Calculated properties

At the rev-vdW-DF2 level, LiMg2SbP (Cm, no. 8) shows a theoretical density of 3.00 g/cm^3, a formation energy with respect to competing phases of 79 meV atom⁻¹ and a DOS(E_F) of 0.10 per eV per atom.
At the r2SCAN+rVV10 level, the (011) facet of NdMgSb2 (Pbcm, no. 57) shows a surface formation energy of 0.87 J m⁻².
According to r2SCAN, La3Rh9SiB5 (P-62m, no. 189) has a line resistivity at 8 nm linewidth and 300 K (square cross-section, r2SCAN) of 17.0 μΩ·cm.
At the r2SCAN+U level, CuNi4O5 (Cmcm, no. 63) shows a heat of formation of -1.13 eV per atom.
According to r2SCAN, Hg2Cd (Pnnm, no. 58) has a V/N of 24.2 Å^3/atom.
According to HSE06, intrinsic part, bands filled at 300 K, BiSb3 (P2/m) has a HSE06 SHC of 565 ħ/e S/cm and a HSE06 intrinsic SHC for a spin current polarized along its flow direction of 265 ħ/e S/cm.
According to r2SCANh, Ag7HgZrNb7O24 (R3, no. 146) has a calculated band gap including spin-orbit coupling of 3.04 eV, a theoretical density of 7.02 g/cm^3 and a formation energy with respect to competing phases of 25 meV atom⁻¹.
According to HSE06, MgAgSb (I-4c2) has a calculated smallest direct gap of 0.75 eV and a calculated band gap including spin-orbit coupling of 0.28 eV. In the lab, MgAgSb (I-4c2) shows a band gap of 0.16 eV (estimate from experiment).
According to r2SCAN, Sc2PS (R-3m, no. 166) has a heat of formation of -1.97 eV per atom.
At the r2SCAN level, the (201) facet of YFeB2 (Pnma, no. 62) shows a surface formation energy of 1.92 J m⁻².
At the HSE06 level, CsInSi7Te12 (P1) shows a V/N of 47.1 Å^3/atom.
According to MPB, on r2SCAN with the gap of HSE06, InSb3S6 (Cmc21) has a lower wavelength bound of a waveguide's anomalous-dispersion regime of 807 nm.